DFT results

At the PBEsol level, In₂PdNi₃ in P6̄m2 shows a volume per atom of 15.8 Å³/atom.

According to LDA, NbHf₂CN₂ in P3̄m1 has a volume per atom of 11.1 Å³/atom.

According to r2SCAN, fcc La ((001) plane strained biaxially by +1%) has a volume per atom of 37.1 Å³/atom. In experiments on unstrained La (Fm-3m), the volume is 37.13 Å³/atom (diffraction).

According to PBEsol, NbTa₂C₃ in I4/mmm has a volume per atom of 11.0 Å³/atom.

At the GFN1-xTB (tight binding) level, alpha-GaN (-2% [0001] uniaxial strain) shows a volume per atom of 12.8 Å³/atom. In experiments on unstrained GaN (P63mc), the volume is 11.52 Å³/atom (diffraction).

At the PBEsol level, InGaSb2 in P4/mmm shows a volume per atom of 25.5 Å³/atom.

At the LDA level, ordered Mg₀.₅Zn₀.₅O in P6̄m2 ((0001) plane strained biaxially by -2%) shows a volume per atom of 10.5 Å³/atom.

At the PBEsol level, B2 AlIr shows a volume per atom of 13.4 Å³/atom.

According to MACE-MPA-0 (machine-learned potential), zinc-blende BeSe in F-43m (-2.4% uniaxial strain along [110]) has a volume per atom of 17.6 Å³/atom.

According to PBEsol, Mg₂BaSb₂ in P3̄m1 ((0001) plane strained biaxially by -1.6%) has a volume per atom of 31.0 Å³/atom. As measured, unstrained Mg2BaSb2 (P-3m1) has a volume of 31.92 Å³/atom (diffraction).

According to PET-OMAD-S (machine-learned potential), Pd₅Sr in P6/mmm has a volume per atom of 18.1 Å³/atom. In experiments on it, the volume is 18.66 Å³/atom (diffraction).

According to PBEsol, cubic perovskite ZnRbF₃ has a volume per atom of 13.8 Å³/atom. In experiments on ZnRbF3 (P63/mmc), the volume is 14.50 Å³/atom (diffraction).

At the PW91 level, GaAuPAs in P3m1 shows a volume per atom of 22.9 Å³/atom.

According to PBEsol, gray tin (Sn) (-1.6% [110] uniaxial strain) has a volume per atom of 34.5 Å³/atom. Measurements on unstrained Sn (Fd-3m) find a volume of 34.19 Å³/atom (diffraction).

According to PBEsol, LiBeP in P4/nmm has a volume per atom of 12.8 Å³/atom. When LiBeP (P4/nmm) is measured, the volume is 13.15 Å³/atom (diffraction).

At the GFN1-xTB (tight binding) level, Ga2InP3 in P3m1 shows a volume per atom of 23.5 Å³/atom.